Formula; Space group; Case; measured; Theory; Remark; Average volume per atom [Å^3/atom]
CaHg; R-3m; -; -; LDA; -; 24.7
SnCuAg₂; I4̄m2, No. 119; -; -; PET-MAD-S 1.6 (machine-learned potential); doubtful: it relaxed to a cell whose proportions differ from the given one's by over 8%; 17.3
fluorite-type In₂Au; -; -; volume = 22.91 Å³/atom (diffraction); PET-MAD-S 1.6 (machine-learned potential); -; 23.7
Zn₂SrN₂; P3̄m1, No. 164; -; -; rVV10; -; 14.0
Sr; Fm3̄m, No. 225; -; volume = 56.32 Å³/atom (diffraction); r2SCAN; -; 56.7
AlB₂N₂P; P3m1, No. 156; (0001) biaxial strain, ε = +0.75%; -; LAK; -; 9.8
AlSc₂N₃; P3̄m1, No. 164; -; -; PET-OMAD-S (machine-learned potential); -; 10.2
BN; F-43m; +3% biaxial strain in the (110) plane; unstrained BN (F-43m): volume = 5.91 Å³/atom (diffraction); PET-OMat-S (machine-learned potential); -; 6.3
Ca2N; R-3m; at 1 GPa; Ca2N (R-3m) at ambient pressure: volume = 24.02 Å³/atom (298 K, diffraction); PBEsol; -; 22.5
cubic CdSe; F4̄3m, No. 216; -; CdSe (P63mc): volume = 28.05 Å³/atom (diffraction); CHGNet 0.3.0 (machine-learned potential); -; 29.9
zincblende GaSb; -; (001) biaxial strain, ε = -1.2%; -; r2SCAN; -; 28.5
alpha-quartz SiO₂; -; -; volume = 12.58 Å³/atom (diffraction); PBEsol; -; 12.9
δ-SnAu; P6₃/mmc, No. 194; -; volume = 22.35 Å³/atom (diffraction); WC; -; 22.7
CrB-type NiB; -; under 12 GPa pressure; NiB (Cmcm) at ambient pressure: volume = 8.02 Å³/atom (diffraction); PBEsol; -; 7.5
shandite-type Ni3Sn2S2; R-3m; +0.75% biaxial strain in the (0001) plane; unstrained Ni3Sn2S2 (R-3m): volume = 16.19 Å³/atom (diffraction); PBEsol; -; 16.0
β-brass (ZnCu); -; -; volume = 12.77 Å³/atom (diffraction); r2SCAN; -; 12.4